Calculated properties

* Cs2PdS2 (Immm, #71), Cl dopant on a S site (Cl_S), 1 in 14: r2SCAN+D3(BJ)-ATM substitutional energy -0.13 eV
* Ba2MnSi3 (Fmmm, #69): SevenNet-0 (machine-learned potential) enthalpy of formation -0.32 eV atom⁻¹
* CoGeNi6 (Cm, #8), close pair: r2SCAN shortest Co···Co pair distance d_min 2.419 Å
* Ga2NTi6 (P4/mmm, #123), Si dopant on a Ga site (Si_Ga), 1 in 8: PBEsol electronic density of states near the Fermi level (within about 0.4 eV) 1.040 states/eV per atom
* Cd2Hg2S7SeZn4 (Pm, #6): Stillinger-Weber (force field) bulk modulus 77 GPa
* Cu2O3Zn (Pmmn, #59), (100) slab, 5.9 Å film: HSE06 (remark: doubtful: it includes the strain energy of another functional's geometry) surface energy 0.85 J m⁻²
* GeN2Sr (I-42d, #122), neutral Ge-site vacancy (V_Ge), 32-atom cell, from the pure elements: HSE06 (remark: doubtful: it includes the strain energy of another functional's geometry) formation enthalpy 7.95 eV
* Nb2MoSi2 (P4/mbm): PBEsol electronic density of states near the Fermi level (within about 0.4 eV) 0.632 states/eV per atom
* Co3Ge4 (C2/m, #12): HSE06 computed band gap 0.00 eV
* WPt9Cu2 (P4/mmm): PBEsol electronic density of states near the Fermi level (within about 0.4 eV) 0.908 states/eV per atom
* Al2CuNi3 (P4/mmm, #123), (110) slab, 8.2 Å film: r2SCAN+rVV10 electronic density of states near the Fermi level (within about 0.2 eV) 0.491 states/eV per atom
* O6V2W (P42/mnm, #136): BEEF-vdW electronic density of states near the Fermi level (within about 0.4 eV) 0.494 states/eV per atom, spin polarisation near the Fermi level 65.15 %, highest spin magnetic moment among all atomic sites 1.613 μB; vs measured: ordered moment 0.9 μB (for V, neutron powder diffraction)
* AuGaZn2, (110) film, about 7 Å thick, with Ag for the outermost Au: PBEsol vacuum work function 4.49 eV
* SnTi2V (P4/mmm, #123), (110) slab, 4.7 Å film: PET-OMat-S (machine-learned potential) surface energy 1.38 J m⁻²
* Cl5Cs2In (I4mm, #107), Tl dopant on an In site (Tl_In), 1 in 4: HSE06 computed widest band gap in the vicinity of the Fermi level 3.948 eV, computed energy gap between occupied and unoccupied states 3.948 eV
* Ga5Hf2Mo (I4/mmm, #139), neutral N interstitial (N_i), 32-atom cell: PBEsol electronic density of states near the Fermi level (within about 0.4 eV) 0.470 states/eV per atom
* CdZn3Se4 (I-42m): PBEsol polycrystalline shear modulus in the Voigt-Reuss-Hill approximation 24.47 GPa, Young's modulus (Voigt–Reuss–Hill average) 64.85 GPa, elastic stiffness c11 82.19 GPa, elastic stiffness c12 51.99 GPa, elastic stiffness c13 51.76 GPa, elastic stiffness c33 81.02 GPa
* Al2As4SiZn (I-42m, #121): r2SCAN enthalpy of formation -0.45 eV atom⁻¹
* FePdTe2 (P-3m1, #164): LDA (remark: doubtful) bulk modulus 86 GPa
* B2Ir3Lu (P6/mmm, #191): HSE06 electronic density of states near the Fermi level (within about 0.4 eV) 0.230 states/eV per atom
* FeIr3Ru (C2/m, #12): HSE06 net magnetization 0.72 μB per atom
* NbV3S8 (Imm2): HSE06+D3(BJ) highest spin magnetic moment among all atomic sites 1.375 μB
* Co4Ni3Ru (P4/mmm, #123): PBEsol electronic density of states near the Fermi level (within about 0.4 eV) 1.436 states/eV per atom, spin polarisation near the Fermi level -31.89 %, highest spin magnetic moment among all atomic sites 1.325 μB, magnetocrystalline anisotropy energy (positive for an easy axis) -0.029 meV per atom, magnetocrystalline anisotropy energy per unit volume (positive values favor an easy axis) -0.436 MJ/m³, orbital moment of the most magnetic element 0.067 μB
* CoIr9Ti2 (P4/mmm, #123), Ru dopant on an Ir site (Ru_Ir) (site 1 of 4), 1 in 36: PBEsol (remark: not the ground state) electronic density of states near the Fermi level (within about 0.4 eV) 0.862 states/eV per atom, spin polarisation near the Fermi level 1.24 %, cell spin magnetic moment 7.48 μB, highest spin magnetic moment among all atomic sites 1.361 μB
* GeSiTa2Ti2 (P4mm, #99), neutral Ge-site vacancy (V_Ge), 24-atom cell, from the pure elements: PBEsol formation enthalpy 3.90 eV
* CrN5Ti2Zr2 (I4mm, #107), (110) slab, 8.7 Å film: r2SCAN (remark: not the ground state) surface energy 1.21 J m⁻²
* AlGa4InP6 (C2, #5), Cd dopant on an In site (Cd_In), 1 in 4: HSE06 computed widest band gap in the vicinity of the Fermi level 2.199 eV, computed energy gap between occupied and unoccupied states 0.000 eV
* As3Ga2In (P-4m2, #115), neutral In antisite on the Ga site (In_Ga) (site 2 of 3), 24-atom cell: HSE06 computed widest band gap in the vicinity of the Fermi level 0.897 eV, computed energy gap between occupied and unoccupied states 0.897 eV
* AlGaLi2Se2Te2 (P1, #1): r2SCAN V/N 26.4 Å³/atom
* O3W (P-421m, #113), neutral W-site vacancy (V_W), 32-atom cell, W-rich: TPSS (remark: doubtful: it includes the strain energy of another functional's geometry) formation enthalpy 12.60 eV
* As3B2Ga (Cm, #8): PET-OMat-S (machine-learned potential) polycrystalline shear modulus in the Voigt-Reuss-Hill approximation 73.14 GPa, Young's modulus (Voigt–Reuss–Hill average) 176.0 GPa, polycrystalline Poisson's ratio ν (Hill average) 0.203, longitudinal sound speed in the polycrystalline material 6.141 km s⁻¹, polycrystalline transverse sound velocity 3.747 km s⁻¹, Debye temperature from elastic wave velocities 481.1 K
* RuAsSe (P21), (001) surface, 8.5 Å film: r2SCAN surface energy 1.02 J m⁻²